{"formula": "LiCaCu₃Os₃O₁₂", "sg": "R-3, rhombohedral", "xc": "r²SCAN+U", "bulk modulus K [GPa]": 178}
{"formula": "MnFe6Si", "sg": "Cmmm", "xc": "DFT (r2SCAN)", "maximum local magnetic moment [μ_B]": 3.74, "saturation magnetic polarisation Js [T]": 1.24, "magnitude of the spin polarisation P at the Fermi energy [%]": 40, "energy change from FM to the most stable non-FM ordering [meV per magnetic atom]": -19}
{"formula": "HoCCl₆", "sg": "P2₁/m, monoclinic", "xc": "r²SCAN+rVV10", "D_calc [g cm⁻³]": 3.24, "energy relative to competing phases [meV per atom]": 22}
{"formula": "Co₂Rh₄Be₃Al₂", "sg": "R-3m, rhombohedral", "xc": "DFT (r2SCAN)", "shear elastic modulus [GPa]": 97, "Young's modulus [GPa]": 250}
{"formula": "CoPdGa₃", "sg": "P3m1, trigonal", "xc": "DFT (r2SCAN)", "D_calc [g cm⁻³]": 8.46, "energy relative to competing phases [meV per atom]": 54, "crystal binding energy relative to isolated atoms [eV per atom]": 3.80, "density of states at the Fermi energy [per eV per atom]": 0.47}
{"formula": "YMgZrN3", "sg": "Cmcm", "case": "(023) surface", "xc": "DFT (r2SCAN)", "IP [eV]": 2.82}
{"formula": "Zr₃TaMo₂B₂CN₃", "sg": "Amm2, orthorhombic", "xc": "DFT (r2SCAN)", "magnetic moment [μB/atom]": 0.00}
{"formula": "CuNi₄Se₅", "sg": "R3m, rhombohedral", "xc": "r²SCAN+rVV10", "D_calc [g cm⁻³]": 6.95, "energy relative to competing phases [meV per atom]": 38, "crystal binding energy relative to isolated atoms [eV per atom]": 4.03, "density of states at the Fermi energy [per eV per atom]": 0.32}
{"formula": "Co₂Hf₂NbN₅", "sg": "R-3m, rhombohedral", "xc": "DFT (r2SCAN)", "average volume per atom [Å^3/atom]": 11.4}
{"formula": "Ni₂Sc₂O₅", "sg": "P-1, triclinic", "xc": "r²SCAN+U", "average volume per atom [Å^3/atom]": 10.1}
{"formula": "Ti2WO7", "sg": "P21", "xc": "r²SCAN+rVV10", "average volume per atom [Å^3/atom]": 12.2}
{"formula": "NaSrHgCdGeBi", "sg": "P2₁/m, monoclinic", "xc": "DFT (r2SCAN)", "average volume per atom [Å^3/atom]": 27.1}
{"formula": "Y4Rh7Ge6", "sg": "Im-3m", "xc": "DFT (r2SCAN)", "D_calc [g cm⁻³]": 8.60, "energy relative to competing phases [meV per atom]": -33, "crystal binding energy relative to isolated atoms [eV per atom]": 5.58, "density of states at the Fermi energy [per eV per atom]": 0.51}
{"formula": "LiNi₂Fe₃O₄(BO₃)₂", "sg": "Pbam, orthorhombic", "xc": "r²SCAN+U", "magnetic moment [μB/atom]": 0.00}
{"formula": "Cs₃Cd₂VS₆", "sg": "C2/c, monoclinic", "xc": "r²SCAN+rVV10", "E_f [eV per atom]": -1.14}
{"formula": "KLi₃ThO₄", "sg": "Pnma, orthorhombic", "xc": "DFT (r2SCAN)", "E_f [eV per atom]": -2.52}
{"formula": "Li₅In₂VS₈", "sg": "P-42m, tetragonal", "xc": "hybrid DFT (HSE06)", "computed energy gap [eV]": 2.61}
{"formula": "SrInO2(NO2)", "sg": "P21/c", "xc": "DFT (r2SCAN)", "average volume per atom [Å^3/atom]": 13.9}
{"formula": "Li₃O", "sg": "P-3m1, trigonal", "xc": "DFT (r2SCAN)", "average volume per atom [Å^3/atom]": 11.7}
{"formula": "Fe₂Au₅As₃", "sg": "Pmn2₁, orthorhombic", "xc": "r²SCAN+rVV10", "remark": "the magnetic order is undecided", "magnetic moment [μB/atom]": 0.16}
{"formula": "MgWN₂", "sg": "R3m, rhombohedral", "xc": "DFT (r2SCAN)", "bulk modulus K [GPa]": 274}
{"formula": "YF₃", "sg": "P2₁/m, monoclinic", "case": "no spin", "xc": "r²SCAN+rVV10", "E_f [eV per atom]": -4.45, "measured": "YF3 (orthorhombic, Pnma): formation enthalpy -1718 kJ/mol"}
{"formula": "Co3Ni", "sg": "Fm-3m", "case": "double counting: fixed, bands: pbesol, kelvin: 600", "xc": "PBEsol+DMFT at 600 K with a fixed double counting, paramagnetic", "DMFT gap in the paramagnetic phase [eV]": 0.0, "DMFT mass enhancement 1/Z": 3.64, "coefficient of the T-linear electronic heat capacity per formula unit in DMFT [mJ/(mol K²)]": 182.7, "largest long-time local moment (z component, paramagnetic DMFT) [μ_B]": 1.24, "largest unscreened (instantaneous) local moment along one axis within DMFT [μ_B]": 1.74}
{"formula": "Hg2GeBi4", "sg": "I4/mmm", "xc": "r²SCAN+rVV10", "E_f [eV per atom]": 0.19}
{"formula": "FeAlO3", "sg": "R3c", "xc": "r²SCAN+U", "average volume per atom [Å^3/atom]": 9.3, "measured": "FeAlO3 (Pna21): volume 9.82 Å³/atom (30 K, diffraction)"}
{"formula": "ZnFeO₂", "sg": "Fdd2, orthorhombic", "xc": "r²SCAN+U", "computed direct band gap [eV]": 0.59}
{"formula": "Ba₃RuO₅", "sg": "P4/mmm, tetragonal", "case": "no spin", "xc": "DFT (r2SCAN)", "computed energy gap [eV]": 0.00}
{"formula": "Ga₂TaSe₅", "sg": "P1, triclinic", "xc": "r²SCAN+rVV10", "remark": "the magnetic order is undecided", "maximum local magnetic moment [μ_B]": 0.29, "saturation magnetic polarisation Js [T]": 0.00, "magnitude of the spin polarisation P at the Fermi energy [%]": 0.00, "energy change from FM to the most stable non-FM ordering [meV per magnetic atom]": -2}
{"formula": "MnFeCo₂", "sg": "Fm-3m, cubic", "case": "(110)-oriented surface", "xc": "DFT (r2SCAN)", "vacuum work function [eV]": 4.71}
{"formula": "TlBiSe₂", "sg": "P6₃/mmc, hexagonal", "xc": "r²SCAN+rVV10", "bulk modulus K [GPa]": 43, "measured": "TlBiSe2 (R-3m): bulk modulus 35.1 GPa (powder, equation of state under pressure)"}
{"formula": "La₂O₃", "sg": "R32, rhombohedral", "xc": "DFT (r2SCAN)", "magnetic moment [μB/atom]": 0.00}
{"formula": "Mn₆N", "sg": "C2/m, monoclinic", "xc": "DFT (r2SCAN)", "shear elastic modulus [GPa]": 69, "Young's modulus [GPa]": 163}